{"compound": "FrNbOBr4", "space_group": "C2", "system": "neutral V_Fr, 35-atom cell", "method": "vdW-DF-cx", "computed largest spacing between adjacent energy levels near the Fermi level [eV]": 1.524, "computed energy of the lowest unoccupied state relative to the highest occupied state [eV]": 0.170}
{"compound": "CrCu8(110) slab", "space_group": "I4/mmm", "system": "10.8 Å film", "method": "DFT-PBEsol", "surface energy per unit area [J/m²]": 1.78}
{"compound": "RbK2Ag3C6", "space_group": "C2/m", "method": "N12-SX", "remark": "doubtful: it includes the strain energy of another functional's geometry", "formation energy referenced to the P4/mmm phases of KAgC2 and RbAgC2 [meV atom⁻¹]": 3.348}
{"compound": "CsHgBrI2", "space_group": "P21/m", "system": "(010) surface, 16.8 Å film", "method": "DFT-PBEsol", "VBM depth below vacuum [eV]": 5.95}
{"compound": "MgLaIrGe2(100) slab", "space_group": "I-4m2", "system": "6.2 Å film", "method": "DFT-r2SCAN", "surface energy per unit area [J/m²]": 1.38}
{"compound": "Ba2NiGe", "space_group": "R3m", "system": "neutral V_Ge, 28-atom cell", "method": "DFT-PBEsol", "average DOS within approximately ±0.4 eV of the Fermi level [states/eV per atom]": 0.888}
{"compound": "SrAgCu(100) slab", "space_group": "I-4m2", "system": "6.4 Å film", "method": "DFT-r2SCAN", "E_vac − E_F [eV]": 3.35}
{"compound": "Hf4NiSi", "space_group": "P4/mcc", "system": "Al_Ni, 1 in 4", "method": "DFT-r2SCAN", "unit-cell edge length a [Å]": 6.531, "lattice parameter c [Å]": 5.203, "average of the 10 shortest interatomic distances from the doping site [Å]": 2.767, "relative change in mean atomic volume [%]": 1.493}
{"compound": "Zr2AuGe2", "space_group": "P4/mbm", "system": "Ti substituting for Zr, 1 in 12", "method": "DFT-r2SCAN", "unit-cell edge length a [Å]": 6.852, "lattice parameter c [Å]": 3.886, "average of the 6 shortest interatomic distances from the doping site [Å]": 2.761, "relative change in mean atomic volume [%]": -0.899}
{"compound": "La4AlInO", "space_group": "I4mm", "method": "DFT-HSE06", "bulk modulus [GPa]": 54}
{"compound": "GdCu2Ge2(100) slab", "space_group": "I4/mmm", "system": "8.1 Å film", "method": "PET-OMat-S (machine-learned potential)", "surface energy per unit area [J/m²]": 1.30}
{"compound": "La2Sn2O7", "space_group": "Fd-3m", "system": "Nb substituting for Sn, 1 in 8", "method": "DD-RSH-CAM", "computed largest spacing between adjacent energy levels near the Fermi level [eV]": 3.154, "computed energy of the lowest unoccupied state relative to the highest occupied state [eV]": 2.568, "cell spin magnetic moment [μ_B]": 1, "largest atomic spin magnetic moment [μ_B]": 0.598, "expt.": "undoped La2Sn2O7 (cubic, Fd-3m): optical gap = 3.93 eV (hydrothermal powder, 13 nm crystallites, from absorption edge, UV-vis diffuse reflectance)"}
{"compound": "BaSiF6", "space_group": "Fm-3m", "system": "neutral Ba_i, 32-atom cell", "method": "DFT-r2SCAN", "computed largest spacing between adjacent energy levels near the Fermi level [eV]": 7.117, "computed energy of the lowest unoccupied state relative to the highest occupied state [eV]": 0.692}
{"compound": "VNi2Te3", "space_group": "P21/m", "system": "isolated sheet, 2 layers", "method": "rVV10", "cleavage energy [J/m²]": 0.51}
{"compound": "post-perovskite MgGeO3", "space_group": "Cmcm", "method": "DFT-r2SCAN", "computed energy gap [eV]": 3.61, "expt.": "MgGeO3 (Pbca): optical gap = 5.68 eV (polycrystal, 295 K, diffuse reflectance)"}
{"compound": "HfCrSi", "space_group": "Pnma", "system": "Y_Hf, 1 in 8", "method": "DFT (LDA)", "average DOS within approximately ±0.4 eV of the Fermi level [states/eV per atom]": 0.693}
{"compound": "CsLiCd3O4", "space_group": "Cm", "system": "neutral Cd vacancy (site 3 of 3), 27-atom cell", "method": "DFT-HSE06", "computed largest spacing between adjacent energy levels near the Fermi level [eV]": 1.363, "computed energy of the lowest unoccupied state relative to the highest occupied state [eV]": 0.185, "cell spin magnetic moment [μ_B]": 2, "largest atomic spin magnetic moment [μ_B]": 0.323}
{"compound": "Co2Pt2NiAl(110) slab", "space_group": "P4mm", "system": "5.7 Å film", "method": "DFT (LDA)", "remark": "doubtful: it includes the strain energy of another functional's geometry", "surface energy per unit area [J/m²]": 2.87}
{"compound": "K2AuAsS4", "space_group": "P21/m", "system": "neutral S_Au, 32-atom cell, from the pure elements", "method": "DFT-PBEsol", "formation energy [eV]": 0.86}
{"compound": "Hf2Zr3N4", "space_group": "P-3m1", "method": "DFT-PBEsol", "remark": "without LO-TO splitting", "highest phonon wavenumber at q = 0 (without LO–TO splitting) [cm⁻¹]": 524}
{"compound": "ZrS2", "space_group": "R-3m", "method": "HSE06+D3", "computed energy gap [eV]": 1.74, "expt.": "ZrS2 (1T octahedral layered, P-3m1): band gap = 1.68 eV"}
{"compound": "WO2", "space_group": "Fm-3m", "method": "DFT-HSE06", "remark": "doubtful: it includes the strain energy of another functional's geometry", "formation energy per atom [eV atom⁻¹]": -1.22, "expt.": "WO2 (P21/c): formation enthalpy = -589.5 kJ/mol (298.15 K)"}
{"compound": "Ga2BN3", "space_group": "Imm2", "system": "(100) surface, 8.8 Å film", "method": "HSE12s", "CBM depth below vacuum [eV]": 2.91}
{"compound": "Fe2NiW", "space_group": "P4/mmm", "method": "DFT-r2SCAN", "cell volume per atom [Å³ per atom]": 11.9}